[HISS] beta-NiMn, +3% [111] uniaxial strain: density of states within about 0.2 eV of the Fermi energy = 0.125 states/eV per atom, electron spin polarization in an energy window around E_F = 100 %, maximum site-projected spin moment = 4.158 μB, ΔE vs. the undeformed cell = 8.048 meV per atom, uniaxial stress (tension positive) = 7.347 GPa
[PBEsol] Li3TaSe2Te2 (space group Cmm2, #35) (remark: doubtful): m_e* = 1.32 m0
[PBEsol] Nb4Rh4Bi3Sb (space group P-43m): density of states within about 0.4 eV of the Fermi energy = 1.059 states/eV per atom, electron spin polarization in an energy window around E_F = 29.16 %, shear modulus (VRH average) = 36.17 GPa, Young's modulus (Voigt–Reuss–Hill average) = 100.5 GPa, maximum phonon frequency at Γ (simulation cell) = 217.2 cm⁻¹, maximum site-projected spin moment = 1.039 μB
[PBEsol] TaCu2 (space group I4/mmm, #139): density of states within about 0.2 eV of the Fermi energy = 0.774 states/eV per atom, mean magnitude of the group velocity on the Fermi surface = 5.517 10⁵ m/s, shear modulus (VRH average) = 55.34 GPa, Young's modulus (Voigt–Reuss–Hill average) = 150.9 GPa, C11 = 230.3 GPa, C12 = 161.6 GPa
[LDA] MgK2ZnH5F (space group I4mm, #107): maximum phonon frequency at Γ (simulation cell) = 1426 cm⁻¹
[RPA@r2SCAN] MgTaN2 (space group R-3m, #166): ΔE_f = -1.18 eV/atom
[PET-OMat-S (machine-learned potential)] ZnSn5 (space group Cmmm, #65) (remark: doubtful: it relaxed to a cell whose proportions differ from the given one's by over 8%; without LO-TO splitting): highest optical phonon frequency at Γ = 111 cm⁻¹
[PBEsol] ordered InP0.5As0.375Sb0.125 (space group P3m1, #156): mean atomic volume = 27.5 Å^3/atom
[HSE06] Ca3HfZr2Sb6 (space group Cm): mean atomic volume = 28.5 Å^3/atom
[HSE06] ordered Cd0.4Zn0.6O (space group R3m, #160): computed band gap = 1.49 eV [measured: Cd0.4Zn0.6O (alloy, wurtzite, P63mc): optical gap = 2.95 eV (direct, electrodeposited polycrystalline film, optical transmission)]
[PBEsol+DMFT] TiMoSe4 (space group P-6m2): largest lasting magnetic moment of any d shell in the paramagnetic regime = 0.079 μB, largest unscreened (instantaneous) d-shell local moment = 1.770 μB, QP mass enhancement = 1.102
[PBEsol+DMFT] RuRh2Zn (space group P4/mmm, #123): largest lasting magnetic moment of any d shell in the paramagnetic regime = 0.189 μB, largest unscreened (instantaneous) d-shell local moment = 1.625 μB, QP mass enhancement = 1.225
[r²SCAN] SrIn2 (space group P4/nmm, #129): crystal density = 5.600 g/cc, nearest-neighbor distance averaged over all atoms = 3.215 Å, unit-cell parameter a = 4.857 Å, lattice parameter c = 7.975 Å, average distance from the In site to its 4 nearest neighbors = 3.074 Å
[BEEF-vdW] In2Se (space group P-3m1, #164), using the In2Te cell parameters: density of states within about 0.2 eV of the Fermi energy = 0.058 states/eV per atom
[HSE06] SrCd2TeO6 (space group R-3, #148): m_e* = 0.31 m0
[PBEsol] MoPt3 (space group P4/mmm, #123): basal-plane ρλ = 5.326 10⁻¹⁶ Ω m², ρ_0λ along c = 11.65 10⁻¹⁶ Ω m²
[r2SCAN+rVV10] Al3Zr (space group P4/mmm, #123): density of states within about 0.2 eV of the Fermi energy = 0.688 states/eV per atom, mean magnitude of the group velocity on the Fermi surface = 4.511 10⁵ m/s
[PBEsol] CsIF2 (space group P63/mmc, #194) (remark: without LO-TO splitting): highest optical phonon frequency at Γ = 463 cm⁻¹
[r²SCAN] SrPdP (space group P63/mmc, #194) (remark: doubtful): c-axis resistivity due to electron-phonon scattering at 300 K = 796.7 uOhm cm
[r²SCAN] Sc4AsSb2Bi (space group P2/m, #10): smallest first-neighbour distance of antimony = 2.884 Å, longest Sb bond length in the first coordination shell = 2.999 Å
[PET-OMat-S (machine-learned potential)] Ga6PAs3Sb2 (space group P3m1): mean atomic volume = 25.4 Å^3/atom
[AM05] Mn2CoSn (space group F-43m, #216), ε_biax = +2% in the (111) plane (remark: doubtful: the run may have ended in a false, metastable or unconverged electronic or spin state): electron spin polarization in an energy window around E_F = -58.39 %, maximum site-projected spin moment = 3.348 μB
[r²SCAN] Ti2Ru3P2 (space group R3m, #160): lowest ω_opt(Γ) (< 0 if imaginary) = 145.9 cm⁻¹
[HSE06] MgLa3Y2 (space group P4/mmm, #123): computed band gap = 0.00 eV
[PBEsol+U] BePbS2 (space group Pmc21, #26): lowest ω_opt(Γ) (< 0 if imaginary) = 36.86 cm⁻¹
[vdW-DF-cx] CsBrF2 (space group R-3m, #166): Debye temperature from elastic constants = 184.9 K
[HSE12s] ScAg2GaS4 (space group I-4, #82): mean atomic volume = 23.2 Å^3/atom
[BEEF-vdW] NaLi3Cl3Br (space group Pm-3m): incompressibility = 29 GPa
[r²SCAN] Ca4LaB3O10 (space group Cm, #8), P = 7.5 GPa: unit-cell parameter a = 7.983 Å, lattice constant b = 15.69 Å, lattice parameter c = 3.554 Å, crystal density = 3.742 g/cc, nearest-neighbor distance averaged over all atoms = 1.664 Å, smallest first-neighbour distance of calcium = 2.229 Å [measured: Ca4LaB3O10 (Cm): a = 8.168, b = 16.081, c = 3.63 Å (X-ray diffraction, on the paper's own axes)]
[MACE-MPA-0 (machine-learned potential)] NbMo3 (space group Fm-3m, #225): shear modulus (VRH average) = 101.9 GPa, Young's modulus (Voigt–Reuss–Hill average) = 274.6 GPa, C11 = 531.1 GPa, C12 = 182.3 GPa, C44 = 70.05 GPa, Poisson's ratio ν_H in the Hill approximation = 0.347
[r²SCAN] InSbO2 (space group P63/mmc, #194): density of states within about 0.2 eV of the Fermi energy = 0.142 states/eV per atom
[PBEsol] KRbSiF2Cl4 (space group Cm, #8): maximum phonon frequency at Γ (simulation cell) = 812.0 cm⁻¹, formation energy referenced to the C2/m phases of Rb2SiF2Cl4 and K2SiF2Cl4 = 2.253 meV per atom